crystal & space group & measured & functional & average volume per atom [Å^3/atom] \\
\hline
TaFePd₆ & P4/mmm & - & r2SCAN & 14.8 \\
NaB₃H₈ (sodium octahydrotriborate) & Pmmn & NaB3H8 (Pmn21): volume = 8.70 Å³/atom (173 K, diffraction) & r2SCAN+rVV10 & 8.4 \\
Hg₅In₂Se₈ & I4̄m2 & - & r2SCAN+rVV10 & 28.6 \\
LiCu2SbS4 & I-42m & - & r2SCAN & 20.1 \\
Zr₂TiTe₄ & C2/m & - & r2SCAN+rVV10 & 26.4 \\
SrZn₂O₃ & Cmc2₁ & - & r2SCAN & 14.2 \\
Cu₂CdSnS₄ (copper cadmium tin sulfide) & Pmn2₁ & - & r2SCAN & 21.2 \\
Ir3Si2 & Pnma & - & r2SCAN & 14.7 \\
La4Pd3Cu & Pmm2 & - & LDA & 23.7 \\
BaCu₂SnSe₄ (CBTSe) & Ama2 & volume = 26.37 Å³/atom (298 K, diffraction) & PBEsol & 25.6 \\
Sn₅Se₆ & R3̄m & - & r2SCAN+rVV10 & 26.6 \\
Ba16AgCu15O24 & Cm & - & r2SCANh & 21.2 \\